DFT results

Compound, Symmetry, Case, Theory, Theoretical band gap Eg [eV], lab value
MgTl2SiTe4, I-42m, -, HSE06, 1.15, -
SrSiSO₆, "P312, No. 149", -, HSE06, 6.31, -
La3Al, Pm-3m, -, PBEsol, 0.00, "band gap 0 eV (a metal, no gap)"
ordered Si₀.₅Sn₀.₅, "R3̄m, No. 166", -, LDA+SOC, 0.18, -
WFe3, Pm-3m, -, rev-vdW-DF2, 0.00, -
ZnY₃N (zinc yttrium nitride), "Pmmm, No. 47", -, HSE12s, 0.00, -
CsSr2O6I, R3, -, TASK, 3.86, -
CuRhS₂ (copper rhodium sulfide), "P3̄m1, No. 164", -, HSE06, 0.92, -
chalcopyrite lithium selenogallate, -, -, HSE06, 3.18, "band gap 3.4 eV (powder, optical band gap)"
Al₆P₂AsSb₃, "P3m1, No. 156", -, r2SCAN, 0.66, -
D022 TaNi₃, "I4/mmm, No. 139", "-3.6% biaxial strain in the (001) plane, other dimensions held", r2SCAN, 0.00, -
LuAl₂Si₂ (lutetium aluminum silicide), "P3̄m1, No. 164", +1.6% biaxial strain in the (0001) plane, HSE06, 0.00, -